crystal; space group; case; functional; remark; result; expt.
CdHgSTe; Pmm2; -; DFT (PBE); without LO-TO splitting; highest phonon wavenumber at q = 0 (without LO–TO splitting) 239 1/cm; -
rock-salt AgCl; -; -; PW91; doubtful: it includes the strain energy of another functional's geometry; relative total energy (Cmcm phase taken as zero) -35.60 meV/atom; -
Mn3Co3AsSbP; P-6; at 7.5 GPa; DFT (PBE); -; net magnetization 1.0 Bohr magnetons per atom; -
Zn2Ta2O7; Fd-3m; -; DFT-LDA; doubtful: it includes the strain energy of another functional's geometry; E_f -2.5 eV atom⁻¹; -
IrCo; R-3m; +2.4% uniaxial strain along [0001]; r2SCAN meta-GGA; -; net magnetization 0.0 Bohr magnetons per atom; -
h-ScN; -; -; DFT (PBE); -; incompressibility 161 GPa; ScN (Fm-3m): bulk modulus 221 GPa (powder, synchrotron XRD in a diamond anvil cell to 53.9 GPa)
SnPb2S3; Immm; +4.5% isotropic strain within the (001) plane; DFT (PBEsol); -; "cell parameter a 4.318 Å; b-axis length 6.113 Å; c lattice constant 12.01 Å; ρ 6.594 g cm⁻³; mean nearest-neighbour (NN) spacing 2.928 Å; shortest bond length from Pb to its first coordination sphere 2.950 Å"; -
AlGaAs2; P-4m2; cell parameters taken from AlGaP2; PBEsol+D3; -; calculated Eg^dir 1.240 eV; -
Cr2GeO4F2; Pnma; -; DFT (PBEsol); not the ground state; volume per atom 11 A^3/atom; -
SnWO5; Pmc21; -2% uniaxial strain along [001]; r2SCAN+SOC; -; calculated band-gap energy 1.6 eV; -
Sb2S3; C2/m; at 2 GPa; PET-OMat-S+D3(BJ) (machine-learned potential); -; volume per atom 22 A^3/atom; Sb2S3 (Pnma) at ambient pressure: volume 24.37 Å³/atom (diffraction)
CaPbZrTiO6; Pm; -; HSE06 hybrid DFT; -; calculated band-gap energy 4.3 eV; -
HfZrSi2; Pmm2; -; r2SCAN meta-GGA; doubtful: it includes the strain energy of another functional's geometry; E_f -0.6 eV atom⁻¹; -
ZrTi3O8; Cm; at 5 GPa; DFT (PBE); doubtful; hole conductivity effective mass (directional harmonic mean) 4.705 m0; -
NiAg2In; P3m1; -; DFT (PBEsol); -; volume per atom 16 A^3/atom; -
Ti3MoRuCo; P4mm; -; r2SCAN meta-GGA; -; net magnetization 0.1 Bohr magnetons per atom; -
YPaO4; I41/amd; +1.5% isotropic strain within the (001) plane; r2SCAN+D3(BJ); -; "softest optical mode frequency at q = 0 (negative if unstable) 134.2 1/cm; average ε∞ 5.014; directionally averaged long-wavelength refractive index 2.239; linear birefringence (e-ray index minus o-ray index) 0.028"; -
PbHfH6; C2/m; -; DFT (PBEsol); -; DOS within ~0.2 eV of EF 0.096 states/eV per atom; -
IrNi3Ge4; P21/m; -; WC; doubtful: it includes the strain energy of another functional's geometry; E_f -0.4 eV atom⁻¹; -
MoW; Cmmm; -; DFT (PBE); without LO-TO splitting; highest phonon wavenumber at q = 0 (without LO–TO splitting) 242 1/cm; -
Mg3Sn3S5Se; P3m1; -; DFT (PBEsol); -; "ρ 4.363 g cm⁻³; mean nearest-neighbour (NN) spacing 2.718 Å; cell parameter a 3.888 Å; c lattice constant 19.43 Å; ⟨dNN⟩ (Sn site, 6-fold coordination) 2.878 Å"; -
MgCdZn2Te4; Pm; -1.5% isotropic strain within the (001) plane; DFT (PBE); -; volume per atom 32 A^3/atom; -
CoNiGe2; Pmn21; -; r2SCAN meta-GGA; doubtful: it includes the strain energy of another functional's geometry; E_f -0.2 eV atom⁻¹; -
NiAs; F-43m; -; SevenNet-l3i5 (machine-learned potential); -; E_f 0.0 eV atom⁻¹; NiAs (hexagonal, P63/mmc): formation enthalpy -72 kJ/mol (298 K)